- SiSn [Cm], at 6 GPa: r2SCAN meta-GGA electronic density of states near the Fermi level (within about 0.2 eV) 0.043 states/eV per atom
- MgHg2ZnTe4 [R3m]: r2SCAN meta-GGA (remark: without LO-TO splitting) highest phonon wavenumber at q = 0 (without LO–TO splitting) 260 1/cm
- AlIn$_{2}$Sb$_{3}$ [I$\bar{4}$m2]: PET-OMAD-S (machine-learned potential) (remark: without LO-TO splitting) highest phonon wavenumber at q = 0 (without LO–TO splitting) 306 1/cm
- AgSbSr [P6$_{3}$mc], on the lattice of CaAgSb: MGGAC calculated minimum direct band gap 1.125 eV
- AsGa$_{4}$NP$_{2}$ [Pmm2]: OFR2 atomic volume 18.1 Å³/atom
- Ca2RhAgN [P4/mmm]: PET-OMat-S (machine-learned potential) atomic volume 19.6 Å³/atom
- BaCl$_{3}$S$_{3}$Sr$_{2}$Tl$_{3}$ [Cm], -2% biaxial strain in the (001) plane: PET-OMAD-S (machine-learned potential) atomic volume 30.3 Å³/atom
- RuAl2 [Fddd], +1% biaxial strain in the (100) plane: r²SCAN+SOC elastic strain energy 3.457 meV/atom, mean in-plane stress (negative in compression) 3.951 GPa
- TiNbSiC [P-6m2]: MS2 atomic volume 13.3 Å³/atom
- NaCl-type MgTe: r2SCAN meta-GGA atomic volume 26.3 Å³/atom [experiment: MgTe (P63mc): volume 33.00 Å³/atom (diffraction)]
- GeO$_{8}$TiZr$_{2}$ [Cmm2]: GGA-PBEsol enthalpy of formation -2.89 eV per atom
- AgF$_{6}$P [Fm$\bar{3}$m]: r2SCAN meta-GGA calculated minimum direct band gap 3.781 eV
- Cu2ZrP2 [P-3m1], +1.5% uniaxial strain along [0001]: HSE06 hybrid DFT calculated bandgap 0.00 eV
- orthorhombic B$_{2}$Ru, +2.25% shear strain between [001] and [100]: r2SCAN meta-GGA lowest zone-center optical phonon frequency (negative if imaginary) 141.2 1/cm
- SrPtAl2 [R3m]: GGA-PBEsol (remark: doubtful) ρ$_{0}$ × λ (∥ c) 16.12 10⁻¹⁶ Ω m²
- Bi$_{3}$O$_{2}$S$_{3}$ [I4/mmm], +3% uniaxial strain along [100], other dimensions held: rVV10 (remark: without LO-TO splitting) highest phonon wavenumber at q = 0 (without LO–TO splitting) 479 1/cm